Calculated properties

monoclinic Sn2Co2Cu [P2/c, #13] by DFT-r2SCAN => cell parameter a 4.078 Å, lattice constant b 7.153 Å, c-axis length 5.196 Å
tetragonal Rh5Mg2B2Ge [P4/mbm, #127], Zn incorporated on the Mg sublattice (ZnMg), Zn doping level: 25% by DFT-PBEsol => density of states within about 0.4 eV of the Fermi energy 0.229 states/eV per atom
monoclinic InCuGeO4 [Cc, #9], Sn incorporated on the Ge sublattice (SnGe), 1 of 4 replaced by B3LYP => computed widest band gap in the vicinity of the Fermi level 1.312 eV, computed ε(lowest unoccupied) − ε(highest occupied) 1.312 eV
cubic Ga2ScLa(110) [Fm-3m, #225], t_film = 5.0 Å by HISS (remark: doubtful: it includes the strain energy of another functional's geometry) => surface energy 0.91 J/m²
monoclinic SnWS4 [Cm, #8], isolated sheet, 4-layer by DFT (LDA) => density of states within about 0.2 eV of the Fermi energy 0.345 states/eV per atom
PbSi2C3 [P3m1], P substituting for Si (site 1 of 4), 1 in 12 by AM05 (remark: doubtful: it includes the strain energy of another functional's geometry) => substitution energy 1.57 eV
Y8IrZn2 [P-1], neutral Ir interstitial, 33-atom cell by r²SCAN+D3(BJ)-ATM => density of states within about 0.4 eV of the Fermi energy 0.792 states/eV per atom
TiNbCu [P4/nmm] by DFT-r2SCAN => cell parameter a 3.218 Å, c-axis length 8.958 Å, mass density 7.316 g/cm3, mean nearest-neighbour (NN) spacing 2.676 Å, average distance d_avg from Nb to the 14 nearest atoms 2.969 Å
tetragonal MoP(110) [I41md, #109], t_film = 5.6 Å by r²SCAN+SOC => computed energy band gap 0.00 eV [experimental value: bulk MoP (P-6m2): band gap = 0 eV (a metal, no gap)]
Pt3HfSe8, Fe incorporated on the Pt sublattice (FePt) (site 2 of 2) in a sheet, 1 of 9 replaced by DFT-PBEsol => cell parameter a 3.678 Å, lattice constant b 12.28 Å, vertical height h between the lowest and highest atoms 3.245 Å, doped-site bond distance d_avg, averaged over the 6 nearest neighbours 2.396 Å, relative variation of the area per atom -1.757 %
triclinic V4Ni3CuO14 [P1, #1] by PBEsol+DMFT => maximum dynamically screened moment of a d shell in the paramagnetic state 1.837 μ_B, maximum equal-time d-shell moment 1.888 μ_B
monoclinic Rb2HOCl [P21/m, #11] by SevenNet-0+D3(BJ) (machine-learned potential) => lowest zone-center optical phonon frequency (negative if imaginary) 36.67 1/cm
orthorhombic CoLa2O4 [Cmce, #64], S incorporated on the O sublattice (SO) (6-fold site), 1 of 16 replaced by DFT-HSE06 (remark: doubtful: the cell isn't fully relaxed) => substitution energy 3.97 eV
tetragonal AgPd2Sc [P4/mmm, #123], Cu incorporated on the Ag sublattice (CuAg), 1 of 8 replaced by DFT-r2SCAN => cell parameter a 4.122 Å, c-axis length 3.787 Å, doped-site bond distance d_avg, averaged over the 12 nearest neighbours 2.794 Å, volume change per atom -0.956 %
trigonal NiRh2Ru7 [P3m1, #156], Pt incorporated on the Rh sublattice (PtRh) (next to 6 Rh and 6 Ru), Pt doping level: 16.7% by DFT-r2SCAN => density of states within about 0.4 eV of the Fermi energy 0.993 states/eV per atom
Ca5AuSi2 [Fmmm] by DFT-PBEsol (remark: doubtful: the average over energy may be far from the value at the Fermi level itself, and can even change the other way) => density of states within about 0.4 eV of the Fermi energy 0.586 states/eV per atom
MgO [Fm-3m], Nb substituting for Mg, 3.7% Nb by PBEsol+DMFT => maximum dynamically screened moment of a d shell in the paramagnetic state 2.773 μ_B, maximum equal-time d-shell moment 2.897 μ_B
Sn5S6Se4 [P3m1], neutral Sn vacancy (site 2 of 5), 45-atom cell, from the pure elements by r²SCAN+D3(BJ) => defect formation enthalpy ΔH_f 3.20 eV
Nb6Mo5Mn [Immm] by DFT-PBEsol => elastic-constant Debye temperature T_D 408.0 K
GdRhSi [Pnma] by DFT-PBEsol => net magnetic moment μ 2.38 μB/atom
orthorhombic ordered Si0.5Ge0.5 [Amm2, #38], neutral Ge interstitial (Ge_i), +1.5% biaxial strain in the (10-10) plane, 32-atom supercell by MN12-SX => computed widest band gap in the vicinity of the Fermi level 0.218 eV, computed ε(lowest unoccupied) − ε(highest occupied) 0.218 eV [experimental value: Si0.5Ge0.5 (alloy, amorphous): optical gap = 1.43 eV (film, hydrogenated a-Si,Ge:H, about 50 at.% Ge, magnetron sputtered, Tauc plot)]
orthorhombic CdKCl3 [Imma, #74], S incorporated on the Cl sublattice (SCl) (4-fold site), 1 of 18 replaced by r²SCAN+D3(BJ)-ATM (remark: doubtful: it includes the strain energy of another functional's geometry) => substitution energy 2.84 eV
La2FeGe4 [Amm2] by DFT-HSE06 => net magnetic moment μ 0.39 μB/atom
monoclinic Pd5Pt2 [C2/m, #12] by DFT-HSE06 => density of states within about 0.4 eV of the Fermi energy 1.244 states/eV per atom